First-principles data

When ScCuSe2 (R-3m) is calculated with rev-vdW-DF2 (remark: without LO-TO splitting), the highest Γ-point phonon frequency is 314 1/cm.
When Ga₄PAs₂Sb (P4̄2m) is calculated with r2SCAN (remark: without LO-TO splitting), the highest Γ-point phonon frequency is 328 1/cm.
When MoN (molybdenum mononitride) (P6₃/mmc) (+1% [0001] uniaxial strain, lateral dimensions fixed) is calculated with PBEsol (remark: without LO-TO splitting), the highest Γ-point phonon frequency is 595 1/cm.
We ran r2SCAN on MgTaRu₂ intermetallic (Fm3̄m) (remark: without LO-TO splitting) and found that its highest Γ-point phonon frequency is 333 1/cm.
When TaNbCSe₂ (P3m1) is calculated with r2SCAN+D3(BJ) (remark: without LO-TO splitting), the highest Γ-point phonon frequency is 577 1/cm.
When stannite copper zinc germanium sulfide (I4̄2m) (-1.5% (001) biaxial strain) is calculated with HSE06 (remark: without LO-TO splitting), the highest Γ-point phonon frequency is 396 1/cm.
When La2PdZnAs2O2 (P-4m2) (-0.8% uniaxial strain along [100]) is calculated with MACE-MPA-0 (machine-learned potential) (remark: without LO-TO splitting), the highest Γ-point phonon frequency is 402 1/cm.
When scheelite-type calcium molybdate (I4₁/a) (uniaxially strained by -1% along [001]) is calculated with PBEsol (remark: without LO-TO splitting), the highest Γ-point phonon frequency is 879 1/cm. Experiment gives unstrained CaMoO4 (scheelite, I41/a) a highest zone-centre phonon of 880 cm⁻¹ (powder, Raman).
When YSc₂AlN₄ (yttrium scandium aluminum nitride) (Pm) is calculated with PBEsol (remark: without LO-TO splitting), the highest Γ-point phonon frequency is 684 1/cm.
We ran HSE06 on NiPtAl₂ intermetallic (I4̄m2) (remark: without LO-TO splitting) and found that its highest Γ-point phonon frequency is 371 1/cm.
We ran LDA on ordered Sn₀.₂₅Ge₀.₃₇₅Si₀.₃₇₅ (Cmm2) (remark: without LO-TO splitting) and found that its highest Γ-point phonon frequency is 438 1/cm.
We ran PBEsol on Co₂Sn₃ intermetallic (P3̄m1) (constrained to the Co₂In₃ lattice) (remark: without LO-TO splitting) and found that its highest Γ-point phonon frequency is 216 1/cm.
We ran r2SCAN on In2Ga3P2As3 (Imm2) (+2% biaxial strain in the (001) plane, other dimensions held) (remark: without LO-TO splitting) and found that its highest Γ-point phonon frequency is 332 1/cm.
We ran r2SCAN on CaAuO₂ (calcium gold oxide) (C2/m) (constrained to the SrAuO₂ lattice) (remark: without LO-TO splitting) and found that its highest Γ-point phonon frequency is 550 1/cm.
We ran PBEsol on LaIrGa₃ intermetallic (I4mm) (remark: without LO-TO splitting) and found that its highest Γ-point phonon frequency is 235 1/cm.
We ran r2SCAN on VSb2 (I4/mcm) (-3% biaxial strain in the (110) plane, other dimensions held) (remark: without LO-TO splitting) and found that its highest Γ-point phonon frequency is 282 1/cm.
When B1 silver chloride (uniaxially strained by -1.6% along [111]) is calculated with r2SCAN (remark: without LO-TO splitting), the highest Γ-point phonon frequency is 118 1/cm. Experimentally, unstrained AgCl (Fm-3m) has a highest zone-centre phonon of 119 cm⁻¹ (25 K, far-infrared reflection).
When C (R-3m) (+1.2% shear strain between [1-100] and [0001]) is calculated with r2SCAN+rVV10 (remark: doubtful: the k-mesh, or the interpolation on it, may be too coarse; without LO-TO splitting), the highest Γ-point phonon frequency is 1613 1/cm. Measurements on unstrained C (diamond, Fd-3m) find a highest zone-centre phonon of 1331 cm⁻¹ (Raman).
When KTaO3 (Pm-3m) (+1.2% shear strain between [110] and [001]) is calculated with PBEsol (remark: without LO-TO splitting), the highest Γ-point phonon frequency is 533 1/cm. As measured, unstrained KTaO3 (Pm-3m) has a highest zone-centre phonon of 546 cm⁻¹ (single crystal, 300 K, hyper-Raman scattering).
We ran HSE06 on Rh4CuAl5 (P-6m2) (remark: without LO-TO splitting) and found that its highest Γ-point phonon frequency is 376 1/cm.
When ordered Sn₀.₂₅Ge₀.₁₂₅Si₀.₆₂₅ (R3m) is calculated with r2SCAN (remark: without LO-TO splitting), the highest Γ-point phonon frequency is 472 1/cm.
We ran PET-MAD-S 1.6 (machine-learned potential) on Ga₇P₂As₂Sb₃ (I4̄m2) (remark: without LO-TO splitting) and found that its highest Γ-point phonon frequency is 344 1/cm.
When Mg3ZnS4 (R-3m) is calculated with PBEsol (remark: without LO-TO splitting), the highest Γ-point phonon frequency is 387 1/cm.
We ran PET-OMAD-S (machine-learned potential) on InAl₃As₂Sb₂ (R3m) (pressurized to 6 GPa) (remark: without LO-TO splitting) and found that its highest Γ-point phonon frequency is 389 1/cm.
We ran MACE-MPA-0 (machine-learned potential) on Ta₄WRu₃ intermetallic (P4/mmm) (remark: without LO-TO splitting) and found that its highest Γ-point phonon frequency is 188 1/cm.
We ran PBEsol on Co₂Fe₃ intermetallic (C2/m) (-1.2% (001) biaxial strain) (remark: without LO-TO splitting) and found that its highest Γ-point phonon frequency is 320 1/cm.
We ran r2SCAN on ReB2 (R-3m) (-1.6% biaxial strain in the (10-10) plane) (remark: without LO-TO splitting) and found that its highest Γ-point phonon frequency is 909 1/cm.
We ran SevenNet-l3i5 (machine-learned potential) on Ti3VSi2 (Cmmm) (remark: doubtful: it relaxed to a cell whose proportions differ from the given one's by over 8%; without LO-TO splitting) and found that its highest Γ-point phonon frequency is 348 1/cm.
We ran PBEsol on ordered WSi₀.₅Ge₀.₅ (P2/m) (remark: without LO-TO splitting) and found that its highest Γ-point phonon frequency is 364 1/cm.
We ran PBEsol on Sc2PN (P4/mmm) (at 1.5 GPa) (remark: without LO-TO splitting) and found that its highest Γ-point phonon frequency is 467 1/cm.
When Ge2Pb5C (Pmm2) is calculated with HISS (remark: doubtful: it relaxed to a cell whose proportions differ from the given one's by over 8%; without LO-TO splitting), the highest Γ-point phonon frequency is 716 1/cm.
When SrB2ZrS3O3 (P1) is calculated with r2SCAN (remark: without LO-TO splitting), the highest Γ-point phonon frequency is 1237 1/cm.